Calculated properties

According to DFT (r2SCAN), tetragonal KInSe₂ [I4/mcm, tetragonal] has a theoretical VBM–CBM gap of 2.24 eV. As measured, KInSe2 (C2/c) has an optical gap of 2.71 eV (at an unstated temperature, from a Tauc plot of absorption, on a film). According to GW (G0W0@r2SCAN), chalcopyrite magnesium silicon phosphide has a theoretical VBM–CBM gap of 2.34 eV. In experiments on it, the band gap is 2.34 eV (chalcopyrite, UV-vis-NIR transmittance). According to hybrid DFT (HSE06), trigonal Hf₂N₂Se [P-3m1, trigonal] has a theoretical VBM–CBM gap of 1.44 eV. At the r2SCAN+rVV10 level, rhombohedral Sn₃Sb₄ [R-3m, rhombohedral] shows a theoretical VBM–CBM gap of 0.00 eV. At the hybrid DFT (HSE06) level, orthorhombic KBeB₃O₆ [C222₁, orthorhombic] shows a theoretical VBM–CBM gap of 6.94 eV. According to hybrid DFT (HSE06), dolomite-type BaSn(BO₃)₂ has a theoretical VBM–CBM gap of 5.73 eV. At the HSE06 with spin-orbit coupling level, rhombohedral SrSnAs₂ [R-3m, rhombohedral] shows a theoretical VBM–CBM gap of 0.00 eV. According to hybrid DFT (HSE06), LiMg15Al2Te18 [P-1] has a theoretical VBM–CBM gap of 2.93 eV. According to hybrid DFT (HSE06), corundum-type Mg₄Ta₂O₉ has a theoretical VBM–CBM gap of 5.97 eV. According to hybrid DFT (HSE06), ilmenite sodium antimonate has a theoretical VBM–CBM gap of 4.40 eV. As measured, it has a band gap of 3.6 eV (ilmenite). According to r2SCAN+rVV10, monoclinic Cs₂GeTeSe₂ [C2/m, monoclinic] has a theoretical VBM–CBM gap of 1.17 eV. According to DFT-PBEsol, orthorhombic V₈Si₃Te₇ [Amm2, orthorhombic] has a theoretical VBM–CBM gap of 0.00 eV. At the r2SCAN+rVV10 level, orthorhombic Ni₃SnBi [Pnma, orthorhombic] shows a theoretical VBM–CBM gap of 0.00 eV. At the r2SCANh level, triclinic Mg₂₃GeN₁₆ [P1, triclinic] shows a theoretical VBM–CBM gap of 1.23 eV. According to hybrid DFT (HSE06), rhombohedral Ga₂(CO₃)₃ [R-3c, rhombohedral] has a theoretical VBM–CBM gap of 6.13 eV. At the hybrid DFT (HSE06) level, Cu2MgGeO4 [Pc] shows a theoretical VBM–CBM gap of 1.51 eV.